Q: What does r2SCAN meta-GGA give for NaCl-type ThP?
A: The energy of formation is -1.74 eV/atom.
In experiments on it, the formation enthalpy is -361.3 kJ/mol (298 K, relative to white phosphorus).

Q: What does r2SCAN meta-GGA give for F7 Pb1 Y1 (P2_1)?
A: The energy of formation is -3.15 eV/atom.

Task: estimate the r2SCAN+rVV10 result for Bi1 Li1 O2 (Ibam).
Answer: energy of formation -1.63 eV/atom

Q: What does r2SCAN+rVV10 give for Cu1 I3 O2 Y2 (P2_1/m)?
A: The energy of formation is -2.30 eV/atom.

Q: What does r2SCAN meta-GGA give for tetragonal CsReO4 (I4_1/a)?
A: The energy of formation is -2.05 eV/atom.
When CsReO4 (Pnma) is measured, the formation enthalpy is -1076 kJ/mol (298 K).

Q: What does r2SCAN meta-GGA give for Co2 Ga3 Ni1 (Cmmm)?
A: The energy of formation is -0.25 eV/atom.

Q: What does r2SCAN meta-GGA give for Eu2 I1 Ir2 (P-6m2)?
A: The energy of formation is -1.00 eV/atom.

Q: What does r2SCAN meta-GGA give for Ge1 Pb2 Pd2 (Cm)?
A: The energy of formation is -0.29 eV/atom.

Task: estimate the r2SCAN meta-GGA result for BaSrO2 (P4/nmm).
Answer: energy of formation -2.84 eV/atom

Task: estimate the HSE06+D3 result for orthorhombic ZnGeN2.
Answer: energy of formation -0.34 eV/atom

Task: estimate the r2SCAN+rVV10 result for Ba1 Br1 H1 O1 (Pnma).
Answer: energy of formation -2.24 eV/atom

Q: What does r2SCAN meta-GGA give for ErNiB4 (Pbam)?
A: The energy of formation is -0.61 eV/atom.

Q: What does r2SCAN+rVV10 give for orthorhombic SrPbO3?
A: The energy of formation is -2.00 eV/atom.
Experiment gives SrPbO3 (Pnma) a formation enthalpy of -949.4 kJ/mol (powder, 298.15 K, isoperibol solution calorimetry in 6M HCl).

Q: What does r2SCAN+rVV10 give for Ca1 F6 Pt1 (P-31c)?
A: The energy of formation is -2.60 eV/atom.

Task: estimate the DFT (PBE) result for antiperovskite Ba3SnO (Pm-3m).
Answer: energy of formation -1.43 eV/atom

Task: estimate the r2SCAN meta-GGA result for KLi3SiO4 (P1).
Answer: energy of formation -2.46 eV/atom

Task: estimate the r2SCAN meta-GGA result for As2O3 (I-43d).
Answer: energy of formation -1.17 eV/atom
When As4O6 (phase not stated) is measured, the formation enthalpy is -1300 kJ/mol (298 K).

Task: estimate the r2SCAN+rVV10 result for Hf1 Rh2 Y1 (Cmcm).
Answer: energy of formation -0.91 eV/atom

Q: What does r2SCAN meta-GGA give for rhombohedral LaOF?
A: The energy of formation is -4.17 eV/atom.
When it is measured, the formation enthalpy is -1211 kJ/mol, or -4.184 eV/atom (powder, 298 K, oxide melt drop solution calorimetry).

Task: estimate the r2SCAN meta-GGA result for S1 Te1 Y1 (Cmce).
Answer: energy of formation -1.74 eV/atom

Q: What does r2SCAN+rVV10 give for Pd1 S6 Ta2 (C2/m)?
A: The energy of formation is -0.98 eV/atom.

Task: estimate the r2SCAN meta-GGA result for Bi3 Ho2 Ni2 Sb1 (P4mm).
Answer: energy of formation -0.57 eV/atom

Q: What does r2SCAN+rVV10 give for K4 Se4 Sn1 (Pnma)?
A: The energy of formation is -1.21 eV/atom.

Task: estimate the DFT (PBE) result for Cs1 Pb1 Pd2 Sn1 (I4mm).
Answer: energy of formation -0.28 eV/atom

Task: estimate the r2SCAN meta-GGA result for F6 Ti1 Tl2 (P-3m1).
Answer: energy of formation -3.00 eV/atom

Q: What does HSE06 hybrid DFT give for Cs2 Hf1 O3 (Cmcm)?
A: The energy of formation is -2.50 eV/atom.

Task: estimate the r2SCAN+rVV10 result for Mo3 Se8 W1 (P6_3/mmc).
Answer: energy of formation -0.72 eV/atom

Q: What does r2SCAN+U give for Fe1 O6 Sr2 Ti1 (P4/mmm)?
A: The energy of formation is -2.84 eV/atom.

Task: estimate the r2SCAN+rVV10 result for Hf3 Na1 Pd5 (P4/nmm).
Answer: energy of formation -0.67 eV/atom

Q: What does HSE06+D3 give for Bi2 F36 Hg5 Si4 (R-3)?
A: The energy of formation is -2.37 eV/atom.

Q: What does DFT (PBE) give for Pd2B (Pnnm)?
A: The energy of formation is -0.28 eV/atom.

Task: estimate the r2SCAN meta-GGA result for Co1 Y2 (I4/mcm).
Answer: energy of formation 0.01 eV/atom